Computed values

Task: estimate the HSE06@PBE result for rhombohedral Cd1 Ge1 Mg1 O6 Sn1 [No. 146] (+2% uniaxial strain parallel to [11̄00]).
Answer: calculated smallest direct gap 3.147 eV

Q: What does WC give for orthorhombic Cd3 Mg4 O7 [No. 44]?
A: The calculated smallest direct gap is 1.131 eV.

Q: What does HSEsol give for MgLiP [P-62m]?
A: The calculated smallest direct gap is 1.227 eV.

Q: What does HSE06 give for kalsilite (KAlSiO₄) [No. 173]?
A: The calculated smallest direct gap is 6.447 eV.

Q: What does revTPSS give for hexagonal C2 Ga1 Ta1 [No. 186]?
A: The calculated smallest direct gap is 1.104 eV.

Task: estimate the PBEsol result for rutile-type NiF₂ (biaxial ε∥ = -0.8%, (001) plane).
Answer: calculated smallest direct gap 1.181 eV
As measured, unstrained NiF2 (P42/mnm) has a band gap of 9.0 eV.

Q: What does GW (G₀W₀@PBE) give for cubic RbPbI3 [Pm-3m]?
A: The calculated smallest direct gap is 2.104 eV.

Q: What does HSE06@PBE give for 3C-SiC (+1% uniaxial strain parallel to [110])?
A: The calculated smallest direct gap is 5.681 eV.
When unstrained SiC (cubic, F-43m) is measured, the smallest direct gap is 6.0 eV (300 K).

Task: estimate the BLYP+D3(BJ) result for theta-Al₂O₃ (-1.6% uniaxial strain parallel to [010]).
Answer: calculated smallest direct gap 5.503 eV
In experiments on unstrained Al2O3 (R-3c), the band gap is 8.8 eV.

Q: What does HSE06@PBE give for Al2AsSb [F-43m] (-0.5% biaxial strain in the (001) plane)?
A: The calculated smallest direct gap is 1.144 eV.

Q: What does HSE06@PBE give for WMoS3Se [P3m1] (-1.6% biaxial strain in the (0001) plane)?
A: The calculated smallest direct gap is 1.646 eV.

Task: estimate the PBE result for trigonal As2 S6 Ti1 Tl2 [No. 147].
Answer: calculated smallest direct gap 1.065 eV

Task: estimate the RPBE result for vacancy-ordered double perovskite Rb2SnBr6 [Fm-3m].
Answer: calculated smallest direct gap 1.491 eV

Task: estimate the MS2 result for monoclinic Au2 Cs1 Sc3 Te6 [No. 12] (remark: doubtful: the gap is so narrow that the bands may be crossed or inverted).
Answer: calculated smallest direct gap 0.529 eV

Task: estimate the PBEsol result for trigonal Al1 Ga2 In1 O6 [No. 164] (biaxial ε∥ = -1.5%, (101̄0) plane).
Answer: calculated smallest direct gap 2.057 eV

Task: estimate the revPBE result for tetragonal O6 Pb2 Ti1 Zr1 [No. 99].
Answer: calculated smallest direct gap 2.939 eV

Task: estimate the HSE06@PBE result for hexagonal Ga1 In1 O7 Zn4 [No. 194].
Answer: calculated smallest direct gap 2.669 eV

Q: What does HSE06@PBE give for rutile GeO₂ [No. 136] (biaxial ε∥ = -1%, (001) plane)?
A: The calculated smallest direct gap is 3.051 eV.
As measured, unstrained GeO2 (rutile, P42/mnm) has a band gap of 4.6 eV.

Q: What does HSE06 give for ScGa2AlO6 [Cm] (+1.5% biaxial strain in the (100) plane)?
A: The calculated smallest direct gap is 4.349 eV.

Task: estimate the HSE06 result for monoclinic Al1 In3 N6 Y2 [No. 8].
Answer: calculated smallest direct gap 1.583 eV

Q: What does HSE06@PBE give for monoclinic Ba1 Hf2 O5 [No. 12] (+2.25% uniaxial strain parallel to [010])?
A: The calculated smallest direct gap is 5.445 eV.

Q: What does r2SCAN+rVV10 give for monoclinic F2 O1 Sn2 [No. 12]?
A: The calculated smallest direct gap is 2.695 eV.

Q: What does HSE06@PBE give for rhombohedral Ag1 Li1 Nb1 O6 Ta1 [No. 146] (at the lattice parameters of NaLiTaNbO₆)?
A: The calculated smallest direct gap is 4.549 eV.

Q: What does GW (G₀W₀@PBE) give for rock-salt CaTe [No. 225]?
A: The calculated smallest direct gap is 4.009 eV.

Task: estimate the LDA result for orthorhombic S3 Se1 Sn2 [No. 26] (+1% uniaxial strain parallel to [010]).
Answer: calculated smallest direct gap 0.671 eV

Q: What does PBEsol0 give for Hf2ZrTiO8 [P-42m]?
A: The calculated smallest direct gap is 5.886 eV.

Task: estimate the PBE+D3(BJ) result for trigonal Ga1 In3 Se4 [No. 156] (-0.75% uniaxial strain parallel to [11̄00]).
Answer: calculated smallest direct gap 0.371 eV

Task: estimate the GW (G₀W₀@PBE) result for trigonal Ge1 Si1 [No. 156] (+1.6% biaxial strain in (0001), no Poisson relaxation).
Answer: calculated smallest direct gap 0.727 eV

Task: estimate the PBE result for monoclinic Al1 As1 Ga1 P1 [No. 6] (-3% uniaxial strain parallel to [010]).
Answer: calculated smallest direct gap 1.223 eV

Task: estimate the PBE0@PBE result for trigonal Be1 Se1 Te1 Zn1 [No. 156] (biaxial ε∥ = +1.5%, (0001) plane).
Answer: calculated smallest direct gap 2.685 eV

Task: estimate the PBEsol result for cubic Ni4 Sb4 Sc3 Y1 [No. 215] (at a pressure of 12 GPa).
Answer: calculated smallest direct gap 0.312 eV

Q: What does LDA (VWN) give for β-InSe [No. 194] (biaxial ε∥ = -3%, (0001) plane)?
A: The calculated smallest direct gap is 0.670 eV.
In the lab, unstrained InSe (P63/mmc) shows a band gap of 1.28 eV.